First-principles data

Ga$_{2}$Se$_{3}$ [No. 169], same cell size and shape as Ga$_{2}$S$_{3}$ | GW (G0W0 from r2SCAN) | calculated minimum vertical band gap 2.323 eV; vs observed: unstrained Ga2Se3 (α, sphalerite, F-43m): smallest direct gap = 2.1 eV
Au$_{3}$NbSeTe$_{3}$ [No. 160] | DFT-HSE06 | calculated minimum vertical band gap 1.921 eV | hole effective mass m$_{h}$* harmonically averaged over directions 0.316 m₀
Xe [P63/mmc], at 4 GPa | HSE06+D3 | calculated minimum vertical band gap 7.690 eV | hole effective mass m$_{h}$* harmonically averaged over directions 0.907 m₀; vs observed: Xe (solid, Fm-3m) at ambient pressure: band gap = 9.3 eV (55 K)
Ba$_{2}$Se$_{3}$ [No. 2] | DFT-HSE06 | calculated minimum vertical band gap 2.234 eV
Ge$_{7}$Si [No. 115], under 6 GPa pressure | B3PW91 | calculated minimum vertical band gap 1.457 eV
GaHS [No. 1] | DD-PBE0 | calculated minimum vertical band gap 3.922 eV
C$_{6}$H$_{8}$O$_{2}$ [No. 15] | TASK | calculated minimum vertical band gap 3.307 eV
trirutile MgO$_{6}$Ta$_{2}$, uniaxially strained by +3% along [110], zero transverse strain | DD-RSH-CAM | calculated minimum vertical band gap 5.366 eV; vs observed: MgO6Ta2 (P42/mnm): optical gap = 4.28 eV (at an unstated temperature, from the absorption edge in transmission, on a single crystal)